Calculated properties

When tripotassium phosphide [No. 194] is calculated with GGA-PBE, the density is 1.702 g/cm³, the mean distance to the nearest neighbour is 3.322 Å, the lattice constant a is 5.738 Å, the lattice constant c is 10.14 Å and the mean distance from the P site to its 11 nearest neighbours is 3.550 Å. In experiments on it, a = 5.69 Å (hexagonal).

When Ba3Hf3Al2P2 [P-4m2] is calculated with GGA-PBE, the density is 5.036 g/cm³, the mean distance to the nearest neighbour is 2.834 Å, the lattice constant a is 4.770 Å, the lattice constant c is 15.41 Å and the mean distance from the P site to its first shell of neighbours is 2.460 Å.

We ran GGA-PBEsol on TaRuBa2O6 [No. 225] and found that its density is 8.315 g/cm³, its mean distance to the nearest neighbour is 2.164 Å, its lattice constant a is 8.048 Å and its mean distance from the Ru site to its 6 nearest neighbours is 2.037 Å.

We ran GGA-PBE on ZnCu2 [No. 139] and found that its density is 8.366 g/cm³, its mean distance to the nearest neighbour is 2.591 Å, its lattice constant a is 2.656 Å, its lattice constant c is 10.84 Å and its mean distance from the Cu site to its 12 nearest neighbours is 2.617 Å.

We ran GGA-PBEsol on GaB2As3 [No. 156] and found that its density is 5.329 g/cm³, its mean distance to the nearest neighbour is 2.125 Å, its lattice constant a is 3.572 Å, its lattice constant c is 17.83 Å and its mean distance from the B site to its 4 nearest neighbours is 2.138 Å.

We ran GGA-PBE on RbP2BiSe6 [No. 4] and found that its density is 4.515 g/cm³, its mean distance to the nearest neighbour is 2.404 Å, its lattice constant a is 7.132 Å, its lattice constant b is 7.835 Å, its lattice constant c is 10.95 Å and its β of the conventional cell is 93.86 °.

We ran GGA-PBE on Al2LaYO6 [No. 164] and found that its density is 4.876 g/cm³, its mean distance to the nearest neighbour is 1.959 Å, its lattice constant a is 3.608 Å, its lattice constant c is 11.41 Å and its mean distance from the La site to its 6 nearest neighbours is 2.378 Å.

We ran rVV10 on MoTi3Se8 [No. 187] and found that its density is 5.384 g/cm³, its mean distance to the nearest neighbour is 2.592 Å, its lattice constant a is 3.485 Å, its lattice constant c is 25.55 Å and its mean distance from the Ti site to its 6 nearest neighbours is 2.591 Å.

We ran GGA-PBE on RuSnSe4 [No. 65] and found that its density is 6.010 g/cm³, its mean distance to the nearest neighbour is 2.536 Å, its lattice constant a is 8.566 Å, its lattice constant b is 8.590 Å, its lattice constant c is 4.022 Å and its mean distance from the Sn site to its 6 nearest neighbours is 2.722 Å.

We ran DFT-LDA on nitrate of potash [No. 59] (initial structure: P21/c) and found that its density is 2.751 g/cm³, its mean distance to the nearest neighbour is 1.544 Å, its lattice constant a is 4.926 Å, its lattice constant b is 5.339 Å, its lattice constant c is 4.640 Å and its shortest distance from K to another atom is 2.703 Å. Experiment gives KNO3 (orthorhombic, Pnma) a density of 2.109 g/cm³ (289 K).

We ran GGA-PBEsol on PbCaHf2O6 [Pmm2] and found that its density is 8.409 g/cm³, its mean distance to the nearest neighbour is 2.081 Å, its lattice constant a is 4.068 Å, its lattice constant b is 5.753 Å, its lattice constant c is 5.910 Å and its mean distance from the Pb site to its 12 nearest neighbours is 2.936 Å.

When GaIn2PSb2 [No. 156] is calculated with GGA-PBE, the density is 5.141 g/cm³, the mean distance to the nearest neighbour is 2.649 Å, the lattice constant a is 4.432 Å, the lattice constant c is 10.89 Å and the mean distance from the P site to its 4 nearest neighbours is 2.648 Å.

When ZnBe3Te4 [No. 160] is calculated with GGA-PBEsol, the density is 5.314 g/cm³, the mean distance to the nearest neighbour is 2.450 Å, the lattice constant a is 4.049 Å, the lattice constant c is 39.80 Å and the mean distance from the Te site to its 4 nearest neighbours is 2.484 Å.

When InCuPd [No. 156] is calculated with GGA-PBE, the density is 9.719 g/cm³, the mean distance to the nearest neighbour is 2.664 Å, the lattice constant a is 4.375 Å, the lattice constant c is 2.936 Å and the mean distance from the Pd site to its 14 nearest neighbours is 2.943 Å.

We ran GGA-PBEsol on platinum and found that its density is 21.44 g/cm³, its mean distance to the nearest neighbour is 2.775 Å, its lattice constant a is 3.924 Å and its mean distance from the Pt site to its 12 nearest neighbours is 2.775 Å. As measured, it has a density of 21.45 g/cm³ (native platinum) and a = 3.92 Å (fcc).

When Cu2Rb2Cl3Br3 [No. 8] is calculated with GGA-PBEsol, the density is 4.160 g/cm³, the mean distance to the nearest neighbour is 2.575 Å, the lattice constant a is 12.13 Å, the lattice constant b is 6.890 Å, the lattice constant c is 6.154 Å and the β of the conventional cell is 91.13 °.